Calculated properties

Compound & Symmetry & Case & Functional & Result & expt. \\
\hline
cubic tricesium antimonide & - & - & DFT-PBE & computed smallest direct gap 1.175 eV & Cs3Sb (alloy, Fd-3m): band gap 1.6 eV (300 K) \\
Al$_2$MnTe$_4$ & Fmm2 & under biaxial strain of -0.8% in the (001) plane & DFT-PBE & mean electron effective mass 0.61 m_e & - \\
Rb2PdTe2 & Immm & +3% biaxial strain in the (001) plane, other dimensions held & DFT (LDA) & mean distance to the nearest neighbour 3.023 Å; shortest distance from Pd to its first shell of neighbours 2.640 Å; longest distance from Pd to its first shell of neighbours 2.640 Å & - \\
O$_5$STi & Pnma & - & DFT-PBE & computed band gap 2.19 eV & - \\
ZnGeTe2 & R-3m & - & DFT-PBEsol & lattice constant a 4.088 Å; lattice constant c 19.86 Å; density 6.815 g/cm³; mean distance to the nearest neighbour 2.864 Å & - \\
CdI2-type magnesium diiodide & P$\bar{3}$m1 & under biaxial strain of +1% in the (0001) plane & CHGNet 0.3.0+D3(BJ) (machine-learned potential) & volume 33.5 Å³/atom & unstrained MgI2 (P-3m1): volume 34.18 Å³/atom (150 K, diffraction) \\
thallium thiogallate & - & two-dimensional (2D) nanosheet & PET-OMAD-S (machine-learned potential) & lowest optical phonon at the zone centre (negative if imaginary) 45.74 cm⁻¹ & - \\
lead hafnium oxide & P4mm & constrained to the PbTiO$_3$ lattice & DFT-PBEsol & mean distance to the nearest neighbour 2.068 Å; mean distance from the Hf site to its 5 nearest neighbours 1.973 Å & - \\